Calculated properties

crystal; space group; case; expt.; theory; remark; result
NbSe2; P63/mmc; -; -; r2SCAN; -; density of states within about 0.2 eV of the Fermi energy 0.834 states/eV per atom
trigonal TiS2; P-3m1; two-dimensional (2D) nanosheet, number of layers: 1; -; optB88-vdW; -; VBM depth below vacuum 5.9 eV
trigonal Sn3CSi12; P3m1; -; -; PBE; -; density of states within about 0.4 eV of the Fermi energy 0.147 states/eV per atom
tetragonal WTa2(110) surface; P4/mmm; thickness t = 4.6 Å; -; r²SCAN+rVV10; doubtful: it includes the strain energy of another functional's geometry; γ_surf 3.1 J/m^2
infinite-layer CuCaO2; -; neutral Ca vacancy, 32-site supercell; -; PBEsol; -; density of states within about 0.4 eV of the Fermi energy 0.319 states/eV per atom
MgCuAs; P4/nmm; (001) surface, 12.6 Å film; -; SevenNet-l3i5 (machine-learned potential); -; γ_surf 0.5 J/m^2
rhombohedral Al3GaO6; R3; neutral O vacancy (site 1 of 2), 40-site supercell; -; PBE; -; "average outward displacement of the defect's nearest neighbors -0.025 Å; maximum displacement of a host atom from its unrelaxed position 0.206 Å"
hexagonal MoP; -; -; volume 14.35 Å³/atom (diffraction); PET-OMat-S (machine-learned potential); -; mean atomic volume 14 Å³ per atom
C16 Zr2Ni; I4/mcm; (101) surface, 8.2 Å film; -; r2SCAN; doubtful: it includes the strain energy of another functional's geometry; γ_surf 1.9 J/m^2
tetragonal TiSrO3(100) surface; I4/mcm; thickness t = 11.1 Å; -; SevenNet-0 (machine-learned potential); -; γ_surf 0.9 J/m^2
orthorhombic ZnMgTe2; Pmn21; -; -; PBE; -; mean atomic volume 32 Å³ per atom
B2 FeTi; -; neutral Fe vacancy, 32-site supercell; -; PBEsol; -; density of states within about 0.4 eV of the Fermi energy 0.462 states/eV per atom
InGaSSe; R3m; -; -; PBEsol+D3(BJ); -; lowest zone-centre optic mode frequency (negative when imaginary) 51.89 cm⁻¹
SnGe2Se2Te; P3m1; (11-20) surface, 4.1 Å film; -; HSEsol; -; calculated minimum direct band gap 1.695 eV
alpha-CsCl; Pm-3m; (110) surface, 5.7 Å film; -; HSE06@PBE; -; conduction band minimum below the vacuum level 0.9 eV
trigonal GaInSe2; P3m1; two-dimensional (2D) nanosheet, number of layers: 1; -; PBEsol+D3; doubtful; VBM depth below vacuum 5.9 eV